Calculated properties

rutile GeO2 (space group P42/mnm), F substituting for O, 1 in 16; SevenNet-0 (machine-learned potential); ΔE$_{sub}$: 0.15 eV
nickel monosilicide, film, in (001) orientation,, about 9 Å thick, with Fe for the outermost Ni; DFT-PBEsol; magnetic moment per atom: 0.11 μ_B/atom
CuO (space group P42/mmc), (101) surface, 10.1 Å film; DFT-r2SCAN (remark: doubtful: it includes the strain energy of another functional's geometry); surface energy: 0.79 J m⁻²
magnesium oxide (space group Fm$\bar{3}$m, No. 225); HSEsol; calculated E$_{gap}$: 6.42 eV [measured: band gap = 7.8 eV]
In$_{4}$AlAs$_{2}$Sb$_{3}$ (space group R3m, No. 160); DFT-r2SCAN; wavenumber of the lowest-lying optical phonon at the Brillouin zone centre (negative if imaginary): 27.54 cm^-1
MgHg3Zn2O6 (space group P3m1), Al substituting for Zn (site 2 of 2), 1 in 6; DFT (LDA) (remark: doubtful: it includes the strain energy of another functional's geometry); ΔE$_{sub}$: -4.26 eV
TaVRu$_{2}$ (110) surface (space group P4/mmm, No. 123), 4.1 Å film; DFT-PBEsol; average DOS within approximately ±0.2 eV of the Fermi level: 1.255 states/eV per atom
InAlS$_{3}$ (space group Cm, No. 8), 2D slab, 3 layers; revPBE+D3(BJ) (remark: doubtful); EA: 5.39 eV
Hf$_{2}$ZrSe$_{4}$Te$_{2}$ (space group C2/m, No. 12); PET-OMat-S (machine-learned potential) (remark: doubtful: it includes the strain energy of another functional's geometry); formation energy: -1.17 eV per atom
Mg3ZnO4 (space group R-3m), (11-20) surface, 6.0 Å film; DFT-PBE; EA: 3.39 eV
PdCu$_{7}$ (space group Pmmm, No. 47); MACE-MPA-0 (machine-learned potential); formation energy: -0.04 eV per atom
HfZr$_{2}$TaS$_{8}$, 2D slab; DFT-PBE; average DOS within approximately ±0.4 eV of the Fermi level: 0.291 states/eV per atom
Ta$_{2}$TiVC$_{4}$ (010) surface (space group C2/m, No. 12), 6.1 Å film; DFT-r2SCAN (remark: doubtful: it includes the strain energy of another functional's geometry); surface energy: 3.51 J m⁻²
TiFe, film, in (110) orientation,, about 12 Å thick; AM05; average DOS within approximately ±0.2 eV of the Fermi level: 0.726 states/eV per atom
Sc2AsPO8 (space group I-4m2); DFT-PBEsol; mass density: 4.054 g/cm^3; mean nearest-neighbor separation: 1.713 Å; unit cell dimension a: 6.674 Å; c-axis lattice parameter: 5.956 Å; P–neighbour distance averaged over the 4 closest atoms: 1.551 Å; As–neighbour distance averaged over the 4 closest atoms: 1.699 Å
LaAgZnAs2 (space group P3m1), (11-20) surface, 8.6 Å film; PET-MAD-S 1.6 (machine-learned potential); surface energy: 0.75 J m⁻²
Bi$_{4}$O$_{4}$I$_{3}$Br (space group Pm, No. 6); DFT-r2SCAN; m$_{h}$* (harmonic average over directions): 0.896 m₀; max. Γ phonon freq. (computed cell): 506.1 cm^-1; mixing energy relative to BiOBr and BiOI in the Pnma structure: 6.827 meV/atom
bismuth bromide (space group C2/m, No. 12), 2D slab, 2 layers; HSE06@PBE; calculated lowest direct bandgap: 3.654 eV
tetragonal tin monophosphide (110) surface, 13.5 Å film; PBEsol+D3 (remark: doubtful: it includes the strain energy of another functional's geometry); surface energy: 0.84 J m⁻²
Sr$_{2}$CuO$_{2}$I$_{2}$, 2D slab; DFT-r2SCAN; work function Φ: 6.23 eV
LuSi2NbO8 (space group I-4m2); DFT-PBE; C33: 448.0 GPa; C44: 90.29 GPa; Poisson's ratio from the Hill-averaged bulk and shear moduli: 0.293; polycrystalline longitudinal sound velocity: 7.574 km s⁻¹; polycrystalline shear wave velocity: 4.099 km s⁻¹; Debye characteristic temperature from elastic data: 610.0 K
Hf2ZrTiO8 (space group Pmm2), neutral Zr-on-Hf antisite (site 1 of 2), 24-atom cell, from the pure elements; DFT-PBEsol (remark: doubtful: it includes the strain energy of another functional's geometry); formation energy E$_{f}$: 0.30 eV
TaNb$_{2}$N$_{3}$ (space group P$\bar{6}$m2, No. 187), neutral vacant Ta site (VTa), 24-atom cell, from the pure elements; optB88-vdW (remark: doubtful: it includes the strain energy of another functional's geometry); formation energy E$_{f}$: 3.85 eV
TaNbN (space group P31m, No. 157); DFT (LDA); average DOS within approximately ±0.4 eV of the Fermi level: 0.413 states/eV per atom